{"compound": "VAgCaO4", "space_group": "Pnma, orthorhombic", "method": "r2SCAN", "optical permittivity ε_opt": 4.09, "lowest zone-centre optical mode frequency [cm⁻¹]": 27, "highest Γ-point phonon frequency including LO–TO splitting [cm⁻¹]": 914}
{"compound": "mullite-type Fe4Bi2O9", "method": "r2SCAN+U", "incompressibility [GPa]": 89, "expt.": "bulk modulus 74 GPa (X-ray diffraction in a diamond anvil cell)"}
{"compound": "Y4N3Br", "space_group": "P3m1", "method": "r2SCAN+rVV10, from the Fermi surface", "average unscreened plasma frequency [eV]": 2.68}
{"compound": "Na2InAlSn4", "space_group": "P21", "system": "temperature: 300", "method": "r2SCAN+rVV10", "κ_L along the highest-κ direction at 300 K (r2SCAN, BTE) [W m-1 K-1]": 1.18, "mean κ_lat at 300 K with no phonon–isotope scattering (r2SCAN phonon BTE) [W m-1 K-1]": 1.06, "r2SCAN BTE 4ph share of heat-carrying phonon scattering at T = 300 K [%]": 9.3, "phonon mean free path at 50% cumulative lattice thermal conductivity at 300 K (BTE, r2SCAN) [nm]": 43.2, "κ_ph,a (300 K, r2SCAN BTE) [W m-1 K-1]": 1.06, "b-axis lattice thermal conductivity at 300 K from the Boltzmann transport equation with r2SCAN [W m-1 K-1]": 0.95}